DFT results

formula & symmetry & method & result & experiment \\
\hline
BiGa(BO₃)₂ & C2 & HSE06 hybrid DFT & calculated minimum direct band gap 5.88 eV; calculated Eg (with SOC) 5.23 eV; volumetric mass density 4.51 g/cm³; signed distance to the hull of all other phases (positive above) 2 meV atom⁻¹ & - \\
SrLu₂O₄ (strontium lutetium oxide) & Pnma & HSE06 hybrid DFT & calculated minimum direct band gap 5.32 eV; volumetric mass density 8.50 g/cm³; signed distance to the hull of all other phases (positive above) -13 meV atom⁻¹ & - \\
HfTi₂O₆ & C2/m & HSE06 hybrid DFT & calculated minimum direct band gap 4.89 eV; calculated Eg (with SOC) 4.69 eV & - \\
Li2ZrTeO6 & R3 & HSE06 hybrid DFT & calculated minimum direct band gap 5.34 eV; calculated Eg (with SOC) 4.99 eV; volumetric mass density 5.12 g/cm³; signed distance to the hull of all other phases (positive above) 1 meV atom⁻¹ & band gap = 4.06 eV \\
Y₃Cu₃Sb₄ & I4̄3d & HSE06 hybrid DFT & calculated minimum direct band gap 0.69 eV; calculated Eg (with SOC) 0.50 eV & - \\
LaBiO₂I₂ & Pmma & HSE06 hybrid DFT & calculated minimum direct band gap 3.60 eV & - \\
ordered Hf₀.₅Ti₀.₅O₂ & P2₁2₁2 & HSE06 hybrid DFT & calculated minimum direct band gap 4.34 eV; calculated Eg (with SOC) 4.34 eV & Hf0.5Ti0.5O2 (orthorhombic, Pbcn): optical gap = 3.42 eV (film, annealed, indirect allowed transition, XPS Hf:Ti 0.38:0.62, optical absorption) \\
BaLaCuSe₃ & Pnma & HSE06 hybrid DFT & calculated minimum direct band gap 1.94 eV & - \\
ZnGeAsP & Cc & HSE06 hybrid DFT & calculated minimum direct band gap 1.68 eV & - \\
cubic strontium hafnate & - & HSE06 hybrid DFT & calculated minimum direct band gap 5.65 eV & SrHfO3 (Pnma): band gap = 6.1 eV (film, spectroscopic ellipsometry) \\
Cu₂ZnSnTe₃Se & Cm & HSE06 hybrid DFT & calculated minimum direct band gap 0.54 eV; calculated Eg (with SOC) 0.25 eV & - \\
YCu₃S₃ & R3̄ & HSE06 hybrid DFT & calculated minimum direct band gap 2.52 eV; calculated Eg (with SOC) 2.21 eV & YCu3S3 (trigonal, P-3): band gap = 1.78 eV (conductivity) \\